Calculated properties

Within PW91, trigonal ZnCdSe<sub>2</sub> (P3m1) (4 GPa) is found to have an average volume per atom of 25 Å³ per atom.
Within r2SCAN meta-GGA, monoclinic LuCsC<sub>2</sub>O<sub>6</sub> (C2/c) (uniaxial strain ε = +2% along [100]) is found to have an average volume per atom of 15 Å³ per atom.
Within rSCAN, monoclinic Ta<sub>2</sub>ScLaO<sub>8</sub> (P2) is found to have an average volume per atom of 13 Å³ per atom.
hexagonal MoSSe (P-6m2) was studied in GFN1-xTB (tight binding) (remark: doubtful: it relaxed to a cell whose proportions differ from the given one's by over 8%), where its average volume per atom equals 19 Å³ per atom.
Within DFT (PBEsol), cubic TiCoLa<sub>2</sub>O<sub>6</sub> (Fm-3m) is found to have an average volume per atom of 11 Å³ per atom.
Within revTPSS, Ge-I is found to have an average volume per atom of 22 Å³ per atom. Experimentally, it has a volume of 22.64 Å³/atom (298 K, diffraction).
Within DFT (PBE), cubic ZnReTaMg (F-43m) is found to have an average volume per atom of 16 Å³ per atom.
Within PET-MAD-S 1.6 (machine-learned potential), zinc-blende GaN (F-43m) is found to have an average volume per atom of 11 Å³ per atom. As measured, GaN (P63mc) has a volume of 11.52 Å³/atom (diffraction).
Within GFN1-xTB (tight binding), rock-salt PbTe (uniaxial strain ε = +1.5% along [111]) is found to have an average volume per atom of 30 Å³ per atom. Experiment gives unstrained PbTe (Fm-3m) a volume of 33.36 Å³/atom (120 K, diffraction).
Within DFT (PBE), body-centered cubic Mo is found to have an average volume per atom of 16 Å³ per atom. As measured, it has a volume of 15.59 Å³/atom (diffraction).
Within DFT (PBEsol), Cu2SnO4 (I-42m) is found to have an average volume per atom of 12 Å³ per atom.
Within DFT (PBEsol), cubic SnFe<sub>3</sub> (Fm-3m) (FM) is found to have an average volume per atom of 13 Å³ per atom. In experiments on SnFe3 (P63/mmc), the volume is 13.98 Å³/atom (diffraction).
Within SevenNet-l3i5 (machine-learned potential), monoclinic NiPt<sub>3</sub>GeSi<sub>3</sub> (Pm) (16 GPa) is found to have an average volume per atom of 14 Å³ per atom.
orthorhombic SnGeN<sub>2</sub> (Ima2) was studied in PW91, where its average volume per atom equals 15 Å³ per atom.
CSi2 (P-3m1) (-0.75% uniaxial strain along [11-20]) was studied in GFN1-xTB (tight binding) (remark: doubtful: it relaxed to a cell whose proportions differ from the given one's by over 8%), where its average volume per atom equals 14 Å³ per atom.
Fe2NiCu2 (Immm) was studied in DFT (PBEsol), where its average volume per atom equals 11 Å³ per atom.